First-principles data

## CsNiAsO₄ (R3̄, no. 148)
hybrid DFT (HSE06) results
free path beyond which half of the heat is carried at 300 K by the Boltzmann equation in HSE06: 45.9 nm
share of the heat-carrying phonons' scattering that is by four-phonon collisions at 300 K by the Boltzmann equation in HSE06: 6.2 %

## orthorhombic perovskite ScAlO₃
hybrid DFT (HSE06) results
calculated band gap: 6.6 eV

## Zr₄AlC₃ (P6₃/mmc, no. 194)
r2SCAN, from the Fermi surface results
mean plasma frequency: 3.09 eV

## SrBiMnFeO₆ (R3, no. 146)
r2SCAN+U results
density: 7.15 g/cm³
energy above competing phases: 8 meV/atom

## ZrSiTe (P4/nmm, no. 129)
r2SCAN+D4 results
bulk modulus: 49 GPa
observed: bulk modulus = 40.9 GPa (single crystal, high-pressure single-crystal X-ray diffraction)

## RbNa2YI6 (C2)
r2SCAN+rVV10 results
volume: 41 Å³ per atom

## Na₄ZnP₂ (R3̄m, no. 166)
r2SCAN+rVV10 results
magnetic moment: 0.0 μB per atom

## GaNbO₄ (C2/m, no. 12)
r2SCAN, Reuss's bound at 300 K results
Reuss bulk modulus at 300 K by r2SCAN: 182.6 GPa

## CaTi2SnO6 (Amm2)
r2SCANh results
remark: without LO-TO splitting
highest zone-center phonon: 854 cm⁻¹

## MnCo₂Ga₄ (P4/mmm, no. 123)
DFT (r2SCAN) results
share of sunlight that a flat surface absorbs: 45 %
transmittance of daylight through a film 200 nm thick: 0.00 %
plasmonic quality −ε1/ε2 at 555 nm: 0.00
reflectance at 555 nm: 55 %

## Lu₆WO₁₂ (R3̄, no. 148)
DFT (r2SCAN) results
remark: without LO-TO splitting
highest zone-center phonon: 802 cm⁻¹

## Hf2AlN MAX phase (P63/mmc)
r2SCAN+rVV10, at 300 K with vibrations results
volume at 300 K with vibrations by r2SCAN: 15.65 Å³ per atom

## ThSiO4 (I41/amd), (100) surface
DFT (r2SCAN) results
ionization energy: 7.1 eV

## K₂Sn₂S₅ (C2/c, no. 15), (111̄) surface plane
r2SCAN+rVV10 results
surface energy: 0.3 J/m²

## Co₃O₂(BO₃) ludwigite
r2SCANh results
magnetic moment: 0.3 μB per atom

## rock salt BaTe (Fm3̄m, no. 225), (110) surface plane
DFT (r2SCAN) results
surface energy: 0.5 J/m²

## TaNb2C2 (C2/c), (11-1) surface
DFT (r2SCAN) results
surface energy: 2.6 J/m²

## HfZrTaW₃ (R3m, no. 160)
DFT (r2SCAN) results
magnetic moment: 0.0 μB per atom

## TlCu₂Se₂ (I4/mmm, no. 139)
r2SCAN+rVV10 results
shear modulus: 20 GPa
Young's modulus: 53 GPa

## Pd₁₃Zn₃ (Amm2, no. 38)
DFT (r2SCAN) results
width of the hyperbolic range of photon energy: 0.00 eV
chroma C*: 5
lightness L*: 84
redness a*: 1
yellowness b*: 5
least plasma energy over polarisations: 4.22 eV

## Sr₃ScCrO₆ (R3̄c, no. 167), temperature: 300
Boltzmann equation in PET-OMat, on a structure that the potential relaxed and DFT didn't results
remark: without scattering by spins
mean lattice thermal conductivity at 300 K by the Boltzmann equation in a learned potential: 5.92 W/(m K)
lattice thermal conductivity in its best direction at 300 K by the Boltzmann equation in a learned potential: 9.35 W/(m K)
lattice thermal conductivity in its worst direction at 300 K by the Boltzmann equation in a learned potential: 4.20 W/(m K)
ratio of the best direction's lattice thermal conductivity to the worst's at 300 K by the Boltzmann equation in a learned potential: 2.23
mean lattice thermal conductivity with one isotope of each element at 300 K by the Boltzmann equation in a learned potential: 5.95 W/(m K)
lattice thermal conductivity along a at 300 K by the Boltzmann equation in a learned potential: 4.20 W/(m K)

## petzite (Ag₃AuTe₂), (110) surface plane
r2SCAN+rVV10 results
surface energy: 0.5 J/m²

## Ga₃PSe₃ (Pmn2₁, no. 31), (142) surface plane
r2SCAN+rVV10 results
surface energy: 0.7 J/m²

## Ca₇Tl₂AlO₂ (Amm2, no. 38), (011) surface plane
r2SCAN+rVV10 results
surface energy: 1.0 J/m²